Simulation summary

| compound | space group | measured | method | calculated bandgap energy [eV] |
|---|---|---|---|---|
| yttrium protactinium oxide (Y6PaO12) | R-3, no. 148 | - | r²SCAN | 0.00 |
| Sb5O6(PO4) | P2_12_12_1, no. 19 | - | HSE | 4.33 |
| hexagonal yttrium phosphate | P6_222, no. 180 | YPO4 (I41/amd): optical gap 8.55 eV (powder, 7 K, exciton peak in VUV luminescence excitation spectrum) | HSE | 7.26 |
| mercury titanium iodide (HgTi2I6) | C2/m, no. 12 | - | r²SCAN+U+rVV10 | 0.99 |